Crystal  Symmetry  Case  Functional  Remark  Result  expt.
KCo<sub>2</sub>O<sub>4</sub>  P2<sub>1</sub>/m, monoclinic  -  r²SCAN+U  -  ΔE<sub>f</sub> -1.34 eV atom⁻¹  -
LuThPt2  Pmn21  -  r2SCAN meta-GGA  -  ΔE<sub>f</sub> -1.33 eV atom⁻¹  -
YAgS<sub>2</sub>  R-3m, rhombohedral  -  HSE06, on the structure from r²SCAN+rVV10, of the electrons alone, at long wavelengths  -  HSE06 refractive index 2.541; birefringence Δn calculated with HSE06 0.111  -
Fe2B7  C2/m  -  r2SCAN meta-GGA  -  atomic volume 7.3 Å³/atom  -
Ca<sub>3</sub>Ho<sub>4</sub>O<sub>9</sub>  C2/m, monoclinic  -  HSE06 hybrid DFT  4f levels left out  calculated lowest direct bandgap 5.00 eV  -
Cs<sub>5</sub>GdS<sub>4</sub>  P-42c, tetragonal  -  DFT (PBE)  -  site magnetic moment (max.) 6.90 Bohr magnetons; magnetic polarization J 0.18 T; energy gain of the FM state over the most stable alternative spin configuration 0.0 meV per magnetic atom  -
Cs<sub>2</sub>NaInF<sub>6</sub>  Fm-3m, cubic  -  HSE06 hybrid DFT  -  atomic volume 18.1 Å³/atom  volume 17.65 Å³/atom (diffraction)
Cu<sub>2</sub>ThO<sub>4</sub>  I4<sub>1</sub>/a, tetragonal  -  r2SCAN meta-GGA  -  ΔE<sub>f</sub> -2.16 eV atom⁻¹  -
SrCaAu<sub>2</sub>P<sub>2</sub>  P6<sub>3</sub>/mmc, hexagonal  -  r2SCAN meta-GGA  -  ΔE<sub>f</sub> -1.02 eV atom⁻¹  -
LaRhIn<sub>5</sub>  P4/mmm, tetragonal  -  r2SCAN meta-GGA  -  atomic volume 24.2 Å³/atom  -
RuSi<sub>3</sub>P<sub>3</sub>  Cm, monoclinic  -  r2SCAN meta-GGA  -  D<sub>calc</sub> 3.99 g/cm^3; decomposition energy ΔE<sub>d</sub> (compound minus competing phases) 116 meV atom⁻¹; crystal binding energy relative to isolated atoms 4.68 eV atom⁻¹; D(E<sub>F</sub>) 0.57 per eV per atom  -
Na<sub>3</sub>BiCdO<sub>5</sub>  P-1, triclinic  -  r2SCAN meta-GGA  -  ΔE<sub>f</sub> -1.50 eV atom⁻¹  -
AgI  R3m  -  r²SCAN+D4  -  atomic volume 32.3 Å³/atom  AgI (P6mm): volume 34.45 Å³/atom (diffraction)
MnIn2Cl4  I4/mmm  -  r²SCAN+U+rVV10  -  atomic volume 27.5 Å³/atom  -
TiW<sub>2</sub>O<sub>6</sub>  P4<sub>2</sub>/mnm, tetragonal  -  r2SCAN meta-GGA  -  ΔE<sub>f</sub> -2.45 eV atom⁻¹  -
Ag<sub>3</sub>Cr<sub>2</sub>F<sub>12</sub>  P-3, trigonal  -  r²SCAN+U  -  ΔE<sub>f</sub> -2.07 eV atom⁻¹  -
LaGdBi  I4/mmm, tetragonal  -  r2SCAN meta-GGA  -  net spin moment 3.01 μ_B/atom  -
TlPbI<sub>3</sub>  Cmcm, orthorhombic  -  HSE06 hybrid DFT  -  calculated band gap E<sub>g</sub> 2.76 eV  band gap 2.3 eV (indirect)
Na<sub>4</sub>SnO<sub>3</sub>  Cc, monoclinic  -  DFT (PBE)  -  atomic volume 18.2 Å³/atom  -
NaHoF<sub>4</sub>  P4/nbm, tetragonal  -  r²SCAN+rVV10  -  K<sub>0</sub> 75 GPa  -
YHBr2  P63/mmc  -  G₀W₀@r²SCAN  -  calculated smallest vertical QP gap minus fundamental QP gap (G₀W₀ without e–h interaction) 0.07 eV  -
TlFeS<sub>2</sub>  C2/m, monoclinic  -  r2SCAN meta-GGA  -  D<sub>calc</sub> 5.49 g/cm^3; decomposition energy ΔE<sub>d</sub> (compound minus competing phases) -47 meV atom⁻¹; crystal binding energy relative to isolated atoms 3.74 eV atom⁻¹  TlFeS2 (raguinite): density 6.29 g/cm³ (calculated from measured cell)
cotunnite-type MnF<sub>2</sub>  -  -  r²SCAN+U  -  atomic volume 10.8 Å³/atom  MnF2 (P42/mnm): volume 13.10 Å³/atom (diffraction)
RhNbO<sub>4</sub>  I4<sub>1</sub>md, tetragonal  start: r²SCAN  GW (G₀W₀@r²SCAN)  -  calculated band gap E<sub>g</sub> 1.97 eV  -